- TaNbO5 [Pmmm, #47]: DFT-PBEsol (remark: doubtful: the cells may differ in a second way, such as a distortion that only some of them made, so their differences needn't come from the stated change) mean distance to the closest neighbouring atom 1.929 Å
- GaAl5P6 [Cm, #8], biaxially strained by +3% in the (100) plane, cell otherwise fixed: DFT-PBEsol mean distance to the closest neighbouring atom 2.413 Å, minimum first-shell distance around Al 2.413 Å, d_max from Al to its first coordination shell 2.418 Å
- Mg3ZnS4 [Pm-3m]: DFT-PBEsol unit-cell parameter a 5.139 Å, density ρ 3.261 g/cc, mean distance to the closest neighbouring atom 2.570 Å, minimum first-shell distance around Mg 2.570 Å, d_max from Mg to its first coordination shell 2.570 Å
- LiGaAsCl [I212121, #24]: DFT-PBE (remark: doubtful) volume per atom 23.6 Å^3/atom
- GeWTe3, isolated sheet, lattice fixed to that of GeCrTe3: DFT-PBEsol ionisation energy 4.42 eV
- Pt5Ni3 [Cmm2], +2% biaxial strain in the (100) plane, other dimensions held: MEAM (force field) E_strain 16.96 meV/atom, mean in-plane normal stress in the tension-positive convention 9.411 GPa
- TaMoC2 [R-3m]: DFT-PBE electronic DOS in a window of about ±0.2 eV centered on the Fermi energy 0.421 states/eV per atom, average v_F 6.030 10⁵ m/s
- ordered Ba0.5Ca0.5TiO3 [Fm-3m, #225], under biaxial strain of +1% in the (110) plane: rigid-ion Morse (force field) lowest zone-center optical phonon frequency (negative if imaginary) 49.12 cm⁻¹
- InAl3AsSb3 [R3m]: SevenNet-l3i5 (machine-learned potential) lowest zone-center optical phonon frequency (negative if imaginary) 29.74 cm⁻¹
- NiCl2 [Fm-3m, #225]: rev-vdW-DF2 (remark: doubtful) electronic DOS in a window of about ±0.2 eV centered on the Fermi energy 0.788 states/eV per atom, spin polarisation near the Fermi level -98.86 %
- WC-type MoN [P-6m2, #187]: PBE+D3(BJ) volume per atom 10.0 Å^3/atom [observed: MoN (P63mc): volume 10.01 Å³/atom (diffraction)]
- CoAg2Cu2 [R3m, #160], under biaxial strain of +1% in the (0001) plane: EAM (force field) E_strain 1.789 meV/atom, mean in-plane normal stress in the tension-positive convention 1.980 GPa
- ordered Zr1.5Ti0.5O3Se [Pm, #6], at p = 12 GPa: DFT-HSE06 calculated min. direct gap 2.169 eV
- L10 PdPt: DFT-PBEsol (remark: without LO-TO splitting) highest Γ-point phonon frequency 216 cm⁻¹
- RuNi3Si8 [Cmmm, #65]: MACE-MPA-0 (machine-learned potential) (remark: without LO-TO splitting) highest Γ-point phonon frequency 355 cm⁻¹
- NbP4 [P4/mmm, #123]: DFT-PBEsol calculated E_g 0.00 eV
- MoVS2Se2 [P-6m2, #187], under biaxial strain of -0.75% in the (0001) plane: PBE+D3(BJ) magnetization M 0.11 μ_B/atom
- YIn3N4 [Cmmm, #65], under biaxial strain of -1.5% in the (100) plane: MACE-MPA-0 (machine-learned potential) E_strain 6.201 meV/atom, mean in-plane normal stress in the tension-positive convention -5.047 GPa
- Hf3Si3N8 [Imm2, #44], lattice fixed to that of Ge3Si3N8: DFT-HSE06 calculated min. direct gap 2.474 eV
- Fe5Ni [Cmmm, #65], under biaxial strain of -0.75% in the (001) plane: DFT-PBE electronic DOS in a window of about ±0.2 eV centered on the Fermi energy 0.859 states/eV per atom, spin polarisation near the Fermi level -52.07 %, largest on-site spin moment 2.628 Bohr magnetons, E_strain 1.570 meV/atom, mean in-plane normal stress in the tension-positive convention -2.538 GPa
- ZnAl2GeO6 [P-3m1]: optB88-vdW (remark: doubtful: it includes the strain energy of another functional's geometry) heat of formation -2.43 eV/atom
- ordered Hf0.5Zr0.25Ti0.25O2 [P-42m, #111]: SevenNet-l3i5 (machine-learned potential) volume per atom 11.0 Å^3/atom
- MnFe2Co2 [Fmmm, #69], under biaxial strain of +1.5% in the (001) plane: DFT-PBEsol unit-cell parameter a 2.798 Å, b lattice parameter 4.038 Å, length of lattice vector c 19.59 Å, density ρ 8.539 g/cc, mean distance to the closest neighbouring atom 2.404 Å, minimum first-shell distance around Fe 2.403 Å
- ordered Ge0.125Si0.875 [Pmm2, #25]: DFT-PBEsol calculated min. direct gap 0.541 eV